Computed values

Ca3La4, slab cut parallel to the (101) plane, ~11 Å thick ({771} of the parent cubic lattice), outermost Ca replaced by Li by HSE06 => theoretical band gap 0.0 eV
Heusler TaCo2Al by r²SCAN-L => DOS within ~0.4 eV of EF 0.247 states/eV per atom, spin polarisation near the Fermi level 86.15 %, highest spin moment of any atom 1.064 μ_B; vs expt.: ordered moment = 0.75 μB (for Co)
Zr5In3 (space group P63/mcm), neutral In vacancy, 32-atom cell by MS0 => DOS within ~0.4 eV of EF 1.006 states/eV per atom
rhombohedral FeIr2Pd(11-20) surface (space group R-3m, rhombohedral), d_slab = 4.0 Å by vdW-DF (remark: doubtful: it includes the strain energy of another functional's geometry) => surface energy γ 2.3 J/m²
tetragonal Mg2Sc2Pd (space group I4/mmm, tetragonal) by SevenNet-l3i5 (machine-learned potential) => bulk modulus B0 49 GPa
monoclinic ordered Mg0.25Cd0.5Zn0.25Te (space group Cm, monoclinic) by r2SCAN (remark: doubtful: it includes the strain energy of another functional's geometry) => formation energy from the elements -0.7 eV/atom
alpha-LiMgN(110) surface (space group F-43m, cubic), d_slab = 7.0 Å by r2SCAN => theoretical band gap 1.6 eV; vs expt.: bulk LiMgN (alloy, Fm-3m): band gap = 3.2 eV (photoacoustic spectroscopy)
monoclinic Cu2HfSe2Te(110) surface (space group C2/m, monoclinic), d_slab = 3.8 Å by optB88-vdW (remark: doubtful: it includes the strain energy of another functional's geometry) => surface energy γ 0.5 J/m²
alpha-Sr2CrO4(001) surface (space group I4/mmm, tetragonal), d_slab = 18.8 Å by SevenNet-l3i5 (machine-learned potential) => surface energy γ 0.5 J/m²
rhombohedral KBiSSe (space group R3m, rhombohedral) by HSE06 => theoretical widest gap in the density of states around EF 1.913 eV, theoretical energy gap between occupied and unoccupied states 1.913 eV
rhombohedral Y2Pd6B(0001) surface (space group R-3m, rhombohedral), d_slab = 4.6 Å by r2SCAN => vacuum work function 4.2 eV
monoclinic TiTaO4(001) surface (space group P2/c, monoclinic), d_slab = 7.5 Å by optB88-vdW => magnetic moment per atom 0.1 μB/atom
monoclinic Cu2HgGeSe2Te2 (space group C2, monoclinic), I_Te, substituted fraction x = 1/8 by PBEsol => DOS within ~0.4 eV of EF 0.172 states/eV per atom
Hf2MoSi2 (space group P4/mbm) by HISS => DOS within ~0.4 eV of EF 0.237 states/eV per atom
orthorhombic Ca3Cu2O5(010) surface (space group Immm, orthorhombic), d_slab = 3.8 Å by HSE06 => theoretical minimum vertical band gap 0.639 eV
orthorhombic Y3Sn7(010) surface (space group Cmmm, orthorhombic), d_slab = 13.1 Å by LDA (remark: doubtful: it includes the strain energy of another functional's geometry) => surface energy γ 1.3 J/m²